Simulation summary

formula; space group; system; functional; remark; result; expt.
Mg5NbRh6; Cmmm, orthorhombic; -; r2SCAN; -; cell volume per atom 14.9 Å³ per atom; -
Ba8CuO24W3Y4; I4/mmm, tetragonal; -; r2SCAN+U; -; formation enthalpy -3.08 eV/atom; -
chalcopyrite GeP2Zn; I-42d, tetragonal; -; r2SCAN; -; cell volume per atom 19.9 Å³ per atom; volume = 20.05 Å³/atom (diffraction)
CuSe3ThTl; Cmcm, orthorhombic; -; HSE06; -; formation enthalpy -1.25 eV/atom; -
C3HfTi2; Immm, orthorhombic; -; the bands' velocities (r2SCAN, with PBEsol's spin-orbit correction); -; Drude plasma energy at the r2SCAN level, with any correction for the spin-orbit interaction 3.55 eV; -
ordered Ta0.25Nb0.75C; Cmmm, orthorhombic; -; r2SCAN, from the optical spectrum; -; conduction-electron plasma energy 7.08 eV; -
CuFeO3(01-12); R-3, rhombohedral; -; r2SCAN; -; specific surface energy 0.99 J/m2; -
Ca2InPt2(11-1); C2/c, monoclinic; -; r2SCAN; -; work function φ 3.31 eV; -
N5Zr6; C2/m, monoclinic; -; r2SCAN; -; "shear modulus 124 GPa; Young's modulus E 315 GPa"; -
MgZn3O4; Cm; -; r2SCAN; -; "shear modulus 44 GPa; Young's modulus E 120.5 GPa"; -
PbCr2SeO8; Cmmm; -; r2SCAN+U; -; "maximum on-site magnetic moment 2.41 μB; volume magnetization μ0M 0.00 T; energy of the lowest non-ferromagnetic order relative to the ferromagnetic state -46 meV per magnetic atom"; -
chalcopyrite AgAlTe2; -; -; first-order quasi-harmonic phonons in HSE06 (with r2SCAN's k-mesh correction); -; "HSE06 volume at 300 K including vibrational effects 31.08 Å³ per atom; fraction of the positive contribution to thermal expansion canceled by modes with negative Grüneisen parameters at 300 K (HSE06) 15 %"; volume = 29.31 Å³/atom (diffraction)
Cd3Se2S; Cc; -; r2SCAN+rVV10; -; "BTE-calculated LTC along the a axis at 300 K using r2SCAN 5.30 W/(m·K); component of the lattice thermal conductivity tensor along b at 300 K (DFT-r2SCAN, BTE) 4.40 W/(m·K); lattice thermal conductivity along [001] at 300 K obtained by solving the BTE with r2SCAN force constants 5.08 W/(m·K); thermal-conductivity-weighted median phonon mean free path at 300 K from r2SCAN BTE calculations 146.7 nm; average LTC at 300 K excluding isotope scattering, from r2SCAN Boltzmann transport calculations 4.98 W/(m·K); 4-phonon to total scattering rate ratio for heat-carrying modes (phonon BTE, r2SCAN, 300 K) 39.6 %"; -
CaY2S4; Pnma; -; HSE06; -; theoretical direct band gap 2.42 eV; -
Bi3TeTm4; Cmmm, orthorhombic; -; r2SCAN+rVV10; -; bulk modulus K 66 GPa; -
CuFe6InN2; Fm-3m, cubic; -; r2SCAN; -; theoretical band gap 0.00 eV; -
thortveitite-type As2Ca2O7; -; -; HSE06; -; theoretical direct band gap 5.75 eV; -
Cd3Cs2K2O5; P-1, triclinic; -; r2SCAN; -; "BTE-calculated LTC along the a axis at 300 K using r2SCAN 0.83 W/(m·K); component of the lattice thermal conductivity tensor along b at 300 K (DFT-r2SCAN, BTE) 0.79 W/(m·K); lattice thermal conductivity along [001] at 300 K obtained by solving the BTE with r2SCAN force constants 0.93 W/(m·K); thermal-conductivity-weighted median phonon mean free path at 300 K from r2SCAN BTE calculations 16.5 nm; average LTC at 300 K excluding isotope scattering, from r2SCAN Boltzmann transport calculations 0.87 W/(m·K); 4-phonon to total scattering rate ratio for heat-carrying modes (phonon BTE, r2SCAN, 300 K) 13.0 %"; -
BaMn2Nd2O7; I4/mmm, tetragonal; -; r2SCAN; -; bulk modulus K 164 GPa; -
Cr2Se3; P-31c, trigonal; double counting: fixed, bands: r2scan, kelvin: 600; r2SCAN+DMFT at 600 K with no U on the anions and a fixed double counting, paramagnetic, with an assumed rate for phonons; sensitive to the assumed scattering; S(600 K) from paramagnetic DMFT -36.8 uV/K; -
Fe5Co4Ge; C2/m; -; Meep, on r2SCAN; -; "wire-grid polarizer extinction ratio at 365 nm 33.5 dB; TM transmittance of the wire-grid polarizer at 365 nm 67 %"; -
Ca3RhGa3; Imm2; spin-orbit: if heavy; anisotropic Eliashberg theory in r2SCAN; -; anisotropic Eliashberg Tc (r2SCAN, with any spin-orbit correction) 0.6 K; -
F5MgSb; C2/c, monoclinic; -; an optimally tuned hybrid (PBE-based, with a spin-orbit correction); -; theoretical energy difference ΔEg between the smallest direct and fundamental band gaps using the optimally tuned (OT) hybrid 0.02 eV; -
CoFe3Ga; Cm, monoclinic; -; r2SCAN, with independent particles; -; "imaginary refractive index k of the film at 248 nm 2.02; n_film(248 nm) 1.55"; -